Computed values

Within PET-OMat-S (machine-learned potential), Co2Si (space group P63/mmc) is found to have a volume of 10.7 Å³/atom. In the lab, Co2Si (Pnma) shows a volume of 10.89 Å³/atom (diffraction).
Within HSE06+D3(BJ), TaW2S2Se4 (space group P3m1) is found to have a volume of 19.2 Å³/atom.
Within MACE-MPA-0 (machine-learned potential), Y3ScIn4O12 (space group Pm) is found to have a volume of 13.2 Å³/atom.
Within DFT-r2SCAN, CaFeAs2O6 (space group No. 146) is found to have a volume of 14.4 Å³/atom.
Fe2AgMg3 (space group No. 123) was studied in DFT-HSE06 (remark: doubtful), where its volume equals 17.3 Å³/atom.
Ba4N4ClF (space group C2) was studied in SevenNet-l3i5 (machine-learned potential), where its volume equals 24.0 Å³/atom.
K3Ag3SbAs (space group No. 160) (at 6 GPa) was studied in DFT-PBEsol, where its volume equals 24.1 Å³/atom.
Within OFR2, Sc6SiTe4S (space group No. 12) is found to have a volume of 22.9 Å³/atom.
Within DFT-r2SCAN, Cd4Be3S6Se (space group No. 160) is found to have a volume of 20.9 Å³/atom.
Rb2NaTa3O9 (space group No. 164) was studied in SevenNet-0 (machine-learned potential), where its volume equals 13.2 Å³/atom.
Within PET-OMat-S (machine-learned potential), In3Al2P2Sb3 (space group R3m) (-1.2% uniaxial strain along [1-100]) is found to have a volume of 29.6 Å³/atom.
Al3NiRu (space group No. 156) was studied in rSCAN, where its volume equals 14.5 Å³/atom.